With PBEsol, we obtain for TiV3O8 [C2/m, #12] a shortest distance from O to its first shell of neighbours of 1.892 Å and a longest distance from O to its first shell of neighbours of 1.965 Å.
Calculations on ZrTa4C5 [C2/m, #12] (+1.2% (001) biaxial strain) with LDA yield a density of states within about 0.2 eV of the Fermi level of 0.296 states/eV per atom.
With PET-OMat-S (machine-learned potential), we obtain for FeMoAs2 [Pmn21] (-3% biaxial strain in the (100) plane) an energy relative to the unstrained cell of 18.72 meV/atom and a mean in-plane stress, positive in tension of -6.544 GPa.
With PET-MAD-S 1.6+D3(BJ) (machine-learned potential), we obtain for InS [P-6m2, #187] (in the unit cell of InSe) (remark: without LO-TO splitting) a highest zone-center phonon of 270 cm-1. As measured, unstrained InS (Pnnm) has a highest zone-centre phonon of 317.6 cm⁻¹ (single crystal, 300 K, Raman scattering).
Calculations on Ge2SnSiO8 [P1, #1] (-0.75% (001) biaxial strain) with PBEsol yield a longest distance from Sn to its first shell of neighbours of 1.946 Å and a strain normal to the (001) plane of 0.282 %.
With PBEsol, we obtain for MoCrO6 [Amm2, #38] a lattice constant a of 6.888 Å, a lattice constant b of 5.664 Å, a lattice constant c of 5.641 Å, a density of 3.682 g/cm³, a mean distance to the nearest neighbour of 1.684 Å and a shortest distance from Cr to its first shell of neighbours of 1.579 Å.
Calculations on ordered NiSi0.25Ge0.75 [Pm, #6] (+3% (100) biaxial strain) with r2SCAN yield a density of states within about 0.2 eV of the Fermi level of 0.320 states/eV per atom.
Calculations on RbWN2F [P4/mmm] with PET-MAD-S 1.6 (machine-learned potential) yield a volume of 13.6 Å³/atom.
With PBEsol, we obtain for AgTaN2 [R-3m, #166] a hole mass (harmonic mean over directions) of 0.615 m_e.
Calculations on ordered Hf0.25Ti0.75Si [Pmn21, #31] (-1% (001) biaxial strain) with LDA yield a volume of 14.5 Å³/atom.
With PBE+U, we obtain for Sr3CaMn2O8 [P4mm, #99] a magnetic moment of 0.00 μB/atom.
Calculations on a free-standing 2D crystal of W2MoS6 (uniaxial ε = +2.4% along the shortest lattice translation) with PBEsol (remark: doubtful) yield a hole mass (harmonic mean over directions) of 2.749 m_e.